Simulation summary

MgBeI4 (P-42c) by HSE06 hybrid DFT → calculated direct gap Eg^dir 4.61 eV
LiMoF4 (Cmmm) by r2SCAN meta-GGA → formation energy -2.79 eV atom⁻¹
BeSiO3 (Aem2), gap: G0W0, wavelength: 160, thickness: 500 by r2SCAN meta-GGA → calculated Kane energy at the minimum direct band gap 0.00 eV
francium cadmium tin telluride Fr2CdSnTe4 (#121) by r²SCAN+rVV10 → formation energy -0.78 eV atom⁻¹
zirconium aluminum boride Zr5Al3B (#193), compare: mixture by RPBE against the same mixture → RPBE energy relative to the mixture of competing phases 47 meV per atom
La5AgTi2O7S5 (#62) by r2SCAN meta-GGA → magnetic moment per atom 0.00 μ_B/atom
La3SiCl2 (#71), no spin by r2SCAN meta-GGA → formation energy -1.62 eV atom⁻¹
RbNb3O2N4 (P-1) by r²SCAN+rVV10 → shear modulus 31.5 GPa, Young's modulus E 82.9 GPa
K2NiF4-type K2FeF4 by r2SCAN meta-GGA → maximum on-site magnetic moment 3.39 Bohr magnetons, saturation magnetisation μ_0M_s 0.00 T, energetic preference for ferromagnetism over the lowest-lying alternative ordering -47 meV per magnetic atom
Mn2SiO4 (Imma), double counting: following, kelvin: 600 by PBEsol+DMFT at 600 K → magnetic-ion PDOS normalized to the total DOS at the poorer DMFT gap edge (0 when the gap is absent or determined by a wide band) 0.0 %
RbBiMgPdO6 (#182) by r²SCAN+rVV10 → calculated bandgap 2.40 eV
manganese palladium fluoride Mn2PdF6 (#136) by r²SCAN+U fit to orders → magnon bandwidth from energy mapping 77 meV, Curie–Weiss temperature ΘCW from exchange parameters fitted to magnetic orderings -190 K, magnon speed from a fit to the energies of magnetic configurations 3.6 km s⁻¹, T_N^MF (total-energy mapping) 232 K
silver bismuth fluoride AgBi2F12 (#2) by r²SCAN+rVV10 → maximum on-site magnetic moment 0.60 Bohr magnetons, saturation magnetisation μ_0M_s 0.00 T, energetic preference for ferromagnetism over the lowest-lying alternative ordering -2 meV per magnetic atom
Pd5Ag2ZnSn2 (C2/m) by r2SCAN meta-GGA → density ρ 10.77 g cm⁻³, ΔE vs. competing phases 30 meV per atom, energy of cohesion 3.83 eV atom⁻¹, total DOS at the Fermi energy 0.37 per eV per atom
NaMn2AsSe (#107) by r2SCAN meta-GGA → maximum on-site magnetic moment 3.96 Bohr magnetons, saturation magnetisation μ_0M_s 0.00 T, energetic preference for ferromagnetism over the lowest-lying alternative ordering -482 meV per magnetic atom
manganese chromium oxide Mn2Cr3O10 (#136) by r²SCAN+U → atomic volume 9.4 Å³/atom
barium titanium sulfide BaTiS3 (#194) by HSE06 hybrid DFT → calculated bandgap 0.32 eV; vs experimental value: BaTiS3 (hexagonal room-temperature phase, P63cm): band gap 0.3 eV (300 K, scanning tunnelling spectroscopy)
BaIBr (#62) by an optimally tuned hybrid (PBE-based) → tuned percentage of short-range HF exchange 46.5 %, spread of the WF selected for tuning 2.62 Å²
CsNaTa2O6 (Fm-3m) by r2SCAN meta-GGA → magnetic moment per atom 0.00 μ_B/atom
Y3Si5 (P-62m) by DFT (PBE) → K0 79 GPa
intermetallic NiAuIn2 (#164) by r2SCAN meta-GGA → K0 98 GPa
potassium titanium manganese arsenide K4TiMn2As4 (#121) by a study of an altermagnet's splitting in HSE06 (with r²SCAN+rVV10's k-mesh correction) (remark: from a coarse k-mesh) → average altermagnetic splitting ⟨ΔE⟩ from HSE06 0.426 eV
gadolinium manganese germanide GdMnGe (#62) by r2SCAN meta-GGA → current spin polarization P (maximized over direction) 0.0 %, largest altermagnetic splitting between spin-up and spin-down bands 0.00 eV, average AM spin splitting 0.000 eV, E(lowest non-altermagnetic order) − E(lowest altermagnetic order) -30.1 meV per magnetic atom
CdClF (#198) by BEEF-vdW → density ρ 4.84 g cm⁻³